| Formula | Space group | Method | Remark | Result | experiment |
|---|---|---|---|---|---|
| CaNaAsO4 | Pnma | G0W0 with the Bethe-Salpeter equation (from r2SCAN) | - | computed G0W0+BSE optical gap 6.09 eV; lowest G₀W₀-BSE excitation energy at Q = 0 6.09 eV; computed binding energy of the exciton associated with the optical gap 1.01 eV | - |
| Li2CsBS3 | Pnma | G0W0 with the Bethe-Salpeter equation (from r2SCAN) | estimated for the indirect exciton, with the direct one at 3.97 eV | computed G0W0+BSE optical gap 3.88 eV | - |
| Ruddlesden-Popper SnBa2O4 | - | G0W0 with the Bethe-Salpeter equation (from r2SCAN) | estimated for the indirect exciton, with the direct one at 4.81 eV | computed G0W0+BSE optical gap 4.43 eV | - |
| SrSiF6 | R-3m | G0W0 with the Bethe-Salpeter equation (from r2SCAN) | - | computed G0W0+BSE optical gap 11.39 eV; lowest G₀W₀-BSE excitation energy at Q = 0 11.39 eV; computed binding energy of the exciton associated with the optical gap 1.42 eV | - |
| wurtzite LiF | P6_3mc | G0W0 with the Bethe-Salpeter equation (from r2SCAN) | - | computed G0W0+BSE optical gap 11.08 eV; lowest G₀W₀-BSE excitation energy at Q = 0 11.08 eV; computed binding energy of the exciton associated with the optical gap 2.11 eV | LiF (Fm-3m): band gap 13.6 eV (direct) |
| MoBeZn2N4 | I-4 | G0W0 with the Bethe-Salpeter equation (from r2SCAN) | estimated for the indirect exciton, with the direct one at 3.18 eV | computed G0W0+BSE optical gap 2.84 eV | - |
| LiGaS2 | Pna21 | G0W0 with the Wannier-Mott model (from r2SCAN) | with the binding by the Wannier-Mott model | computed G0W0+BSE optical gap 4.79 eV | band gap 4.15 eV |
| PtNa2H4 | I4/mmm | G0W0 with the Bethe-Salpeter equation (from r2SCAN) | - | computed G0W0+BSE optical gap 3.80 eV; lowest G₀W₀-BSE excitation energy at Q = 0 3.82 eV; computed binding energy of the exciton associated with the optical gap 0.65 eV | - |
| CaZnF4 | I41/a | G0W0 with the Bethe-Salpeter equation (from r2SCAN) | - | computed G0W0+BSE optical gap 8.08 eV; lowest G₀W₀-BSE excitation energy at Q = 0 8.08 eV; computed binding energy of the exciton associated with the optical gap 1.73 eV | - |
| NbICl3 | Imm2 | G0W0 with the Wannier-Mott model (from r2SCAN) | with the Wannier-Mott model standing in for that equation | computed G0W0+BSE optical gap 1.00 eV | - |
| Na2KBO3 | Pmmn | G0W0 with the Bethe-Salpeter equation (from r2SCAN) | estimated for the indirect exciton, with the direct one at 5.57 eV | computed G0W0+BSE optical gap 5.23 eV | - |
| Ba2CaB6O12 | R-3 | G0W0 with the Bethe-Salpeter equation (from r2SCAN) | estimated for the indirect exciton, with the direct one at 7.45 eV | computed G0W0+BSE optical gap 7.11 eV | optical gap 6.97 eV (single crystal, UV transmission cutoff) |
| LiAlO2 | P41212 | G0W0 with the Bethe-Salpeter equation (from r2SCAN) | - | computed G0W0+BSE optical gap 7.34 eV; lowest G₀W₀-BSE excitation energy at Q = 0 7.34 eV; computed binding energy of the exciton associated with the optical gap 0.90 eV | - |
| LaAcCl6 | P-6 | G0W0 with the Bethe-Salpeter equation (from r2SCAN) | - | computed G0W0+BSE optical gap 6.97 eV; lowest G₀W₀-BSE excitation energy at Q = 0 6.97 eV; computed binding energy of the exciton associated with the optical gap 0.86 eV | - |
| Sc2S3O9 | P6_3/m | G0W0 with the Bethe-Salpeter equation (from r2SCAN) | estimated for the indirect exciton, with the direct one at 5.64 eV | computed G0W0+BSE optical gap 5.53 eV | - |
| AlBe2KF8 | C2/m | G0W0 with the Bethe-Salpeter equation (from r2SCAN) | - | computed G0W0+BSE optical gap 10.63 eV; lowest G₀W₀-BSE excitation energy at Q = 0 10.72 eV; computed binding energy of the exciton associated with the optical gap 2.10 eV | - |